First-principles data

r2SCAN+D3(BJ) predicts that InGaPBi (space group P3m1, trigonal) has an average v<sub>F</sub> of 3.573 10⁵ m/s.
PBEsol predicts that NiZrP<sub>2</sub> (space group P4/nmm, tetragonal) has a density of states within about 0.2 eV of the Fermi energy of 0.427 states/eV per atom.
PBE+D3(BJ) predicts that Sn<sub>4</sub>GeSe<sub>10</sub> (space group P-3m1, trigonal) has a lattice constant a of 3.793 angstrom, a unit-cell parameter c of 29.83 angstrom, a density ρ of 5.973 g cm⁻³ and a mean distance to the closest neighbouring atom of 2.698 angstrom.
PBE predicts that Sc2GaN3 (space group Immm) (at 20 GPa) (remark: without LO-TO splitting) has a highest Γ-point phonon frequency of 643 cm^-1.
PBE gives tetragonal lead titanate (space group P4mm, tetragonal) (under uniaxial strain of +1.6% in the [001] direction) a strain energy E<sub>s</sub> of 0.122 meV/atom and an applied uniaxial stress (σ > 0 for tension) of 0.468 GPa.
PBE+D3(BJ) gives Sc2Te2ClI (space group P3m1) a density ρ of 4.752 g cm⁻³, a mean distance to the closest neighbouring atom of 2.802 angstrom, a lattice constant a of 3.979 angstrom, a unit-cell parameter c of 12.93 angstrom and a ⟨d<sub>NN</sub>⟩ (Sc site, 6-fold coordination) of 2.829 angstrom.
PET-OMat-S (machine-learned potential) predicts that Sn3TeSSe4 (space group Cm) (remark: doubtful: it relaxed to a cell whose proportions differ from the given one's by over 8%) has a volume of 29.8 A^3/atom.
PBEsol gives HfTaNb<sub>2</sub>N<sub>4</sub> (space group P3m1, trigonal) a density of states within about 0.2 eV of the Fermi energy of 0.183 states/eV per atom.
PBEsol predicts that HfZrGe2O8 (space group Pmmm) has an average electron effective mass of 0.26 m_e.
Stillinger-Weber (force field) gives CdZnS<sub>2</sub> (space group Pmc2<sub>1</sub>, orthorhombic) a G<sub>H</sub> of 32.34 GPa, an E<sub>Hill</sub> of 84.17 GPa, a Poisson's ratio (Hill) of 0.301, an aggregate compressional wave velocity V<sub>P</sub> of 5.011 km s⁻¹, an isotropic aggregate V<sub>S</sub> of 2.673 km s⁻¹ and a θ<sub>D</sub> from the mean sound velocity of 316.4 K.
PBE+D3(BJ) predicts that VPtSSe3 (space group P3m1) (-3% biaxial strain in the (0001) plane) has a magnetic moment per atom of 0.19 Bohr magnetons per atom.
PBE gives Al<sub>3</sub>PBiSb (space group P3m1, trigonal) a volume of 27.8 A^3/atom.
rVV10 predicts that Ti<sub>3</sub>NbO<sub>8</sub> (space group P2/m, monoclinic) ((100) biaxial strain, ε = -3%) has a volume of 10.8 A^3/atom.
PBE predicts that InGa<sub>2</sub>AlAs<sub>4</sub> (space group Cm, monoclinic) has a theoretical lowest direct band-gap energy E<sub>dir</sub> of 0.625 eV.
PBEsol gives Cu<sub>2</sub>InGaSe<sub>4</sub> (space group I-4, tetragonal) (under uniaxial strain of +4.5% in the [001] direction) a strain energy E<sub>s</sub> of 6.426 meV/atom and an applied uniaxial stress (σ > 0 for tension) of 2.153 GPa.
CHGNet 0.3.0 (machine-learned potential) gives monoclinic Li<sub>2</sub>MnO<sub>3</sub> (under uniaxial strain of -1.6% in the [010] direction) a volume of 8.6 A^3/atom. When unstrained Li2MnO3 (C2/m) is measured, the volume is 8.32 Å³/atom (diffraction).
PBE gives AgNi<sub>2</sub>Al (space group P3m1, trigonal) ((10-10) biaxial strain, ε = -1.2%) a volume of 13.5 A^3/atom.
PBE predicts that CaAgAs (space group P-62m, hexagonal) has a lowest zone-center optical phonon frequency (negative if imaginary) of 71.34 cm^-1.
PBE predicts that Cs<sub>2</sub>Sn<sub>2</sub>Cl<sub>3</sub>Br<sub>3</sub> (space group P-4m2, tetragonal) has a theoretical bandgap energy of 0.83 eV. In the lab, CsSnCl1.5Br1.5 (alloy, Pm-3m) shows a band gap of 2.26 eV (diffuse reflectance).
MACE-MPA-0 (machine-learned potential) gives BaAl<sub>2</sub>HfO<sub>6</sub> (space group I-42m, tetragonal) a volume of 11.1 A^3/atom.
PBE predicts that HfWV<sub>2</sub>O<sub>8</sub> (space group Cmmm, orthorhombic) (ferromagnetic (010) sheets with alternating magnetization) has a density ρ of 7.277 g cm⁻³ and a mean distance to the closest neighbouring atom of 1.971 angstrom.
r2SCAN gives CsCl-type LiAu (space group Pm-3m) (+3% biaxial strain in the (111) plane) (remark: doubtful) a volume of 15.3 A^3/atom.
PBE+D3(BJ) predicts that SnMoS<sub>4</sub> (space group P-6m2, hexagonal) ((0001) biaxial strain, ε = +2%) (remark: without LO-TO splitting) has a highest Γ-point phonon frequency of 411 cm^-1.
PW91+U predicts that a two-dimensional structure of NiF<sub>2</sub> (nickel fluoride) (remark: without LO-TO splitting) has a highest Γ-point phonon frequency of 437 cm^-1.
PBEsol gives BaNi<sub>2</sub>As<sub>2</sub> (space group C2/m, monoclinic) ((001) biaxial strain, ε = +1.6%) a volume of 19.7 A^3/atom.
PBEsol gives cubic Laves phase ScCo<sub>2</sub> a lowest zone-center optical phonon frequency (negative if imaginary) of 159.7 cm^-1.
LDA gives LiZrNbCu (space group Pmm2) a volume of 15.4 A^3/atom.
PET-MAD-S 1.6 (machine-learned potential) predicts that Au<sub>5</sub>Cu<sub>3</sub>Sn<sub>8</sub> (space group P2/m, monoclinic) (under uniaxial strain of +2% in the [001] direction) has a strain energy E<sub>s</sub> of 2.887 meV/atom and an applied uniaxial stress (σ > 0 for tension) of 2.091 GPa.
r2SCAN gives LaYO<sub>3</sub> (lanthanum yttrium oxide) (space group Cm, monoclinic) an enthalpy of formation of -3.80 eV per atom.
SevenNet-l3i5 (machine-learned potential) predicts that NiFe (space group P-6m2, hexagonal) has a volume of 11.2 A^3/atom. In experiments on NiFe (P4/mmm), the volume is 11.49 Å³/atom (diffraction).
PBEsol gives Co<sub>3</sub>Au<sub>3</sub>Sb<sub>2</sub> (space group P4mm, tetragonal) an enthalpy of formation of 0.16 eV per atom.
optB88-vdW predicts that MgGeNP (space group P3m1) (+2% uniaxial strain along [11-20], other dimensions held) has an average electron effective mass of 0.31 m_e.